Mn3Fe2 (R-3m)
functional: DFT-r2SCAN
B0: 100 GPa

MgNi4O5(O2)2 (#13)
functional: r²SCAN+U
B0: 78 GPa

InSe3 (#1)
functional: r²SCAN+rVV10
B0: 20 GPa

Ba2SiSe4 (#11)
functional: r²SCAN+rVV10
B0: 32 GPa

Fe2O3 (Ia-3)
functional: DFT-r2SCAN
B0: 199 GPa
lab value: Fe2O3 (corundum type, R-3c): bulk modulus = 219 GPa (single crystal, 300 K, single-crystal X-ray diffraction)

rock-salt TiN
functional: DFT-r2SCAN
B0: 297 GPa
lab value: bulk modulus = 325 GPa (cubic)

LaNi2Al5 (#71)
functional: DFT-r2SCAN
B0: 102 GPa

Y6MoO12 (R-3)
functional: DFT-r2SCAN
B0: 155 GPa

Tl8S3I2 (#12)
functional: r²SCAN+rVV10
B0: 15 GPa

Sc3Au5 (#123)
functional: DFT-r2SCAN
B0: 126 GPa

Mg3V2O8 (#64)
functional: r²SCAN+rVV10
B0: 123 GPa

Mn3Al2Ge (#47)
functional: DFT-r2SCAN
B0: 94 GPa

Nb3Tc2 (#123)
functional: r²SCAN+rVV10
B0: 238 GPa

LiNiSn (Pnma)
functional: DFT-r2SCAN
B0: 56 GPa

MgPdAu4 (C2/m)
functional: DFT-r2SCAN
B0: 141 GPa

cristobalite-type GeO2 (#92)
functional: DFT-r2SCAN
B0: 20 GPa
lab value: GeO2 (P42/mnm): bulk modulus = 259 GPa (single crystal, ultrasonics)